OFR2 run on TaV₃ [Fm3̄m] finished: computed E_gap = 0.00 eV
CAM-B3LYP run on BeAg₂TiSe₄ [I4̄], at 2 GPa finished: computed E_gap = 4.75 eV
OFR2 run on ZrNi₅As [P4/mmm] finished: computed E_gap = 0.00 eV
r²SCAN run on NiFe [C2/m] finished: computed E_gap = 0.00 eV
GGA-PBEsol run on Tl₂CaGeS₄ [I4̄2m] finished: computed E_gap = 0.76 eV
HSE run on HfNi₆Ge [P6̄m2] finished: computed E_gap = 0.00 eV
GGA-PBEsol run on VCo₃Al₂ [P4/mmm], -1.2% uniaxial deformation along [001] finished: computed E_gap = 0.00 eV
HSE06+D3(BJ) run on PI3 [P-1] finished: computed E_gap = 2.62 eV
DFT-LDA run on L10 IrMn, [110], [001] shear strain component = +5.4% finished: computed E_gap = 0.00 eV
r²SCAN run on CdZn4Se5 [I-4m2], on the lattice of MgZn4Se5 finished: computed E_gap = 1.67 eV; vs observed: Cd0.2Zn0.8Se (alloy, zincblende, F-43m): band gap = 2.37 eV (film, 300 K, spectroscopic ellipsometry)
HSE run on ScIr₂Ga [Fm3̄m], -2% equibiaxial strain in (110) finished: computed E_gap = 0.00 eV
vdW-DF-C09 run on Pd₅InAs [P4/mmm] finished: computed E_gap = 0.00 eV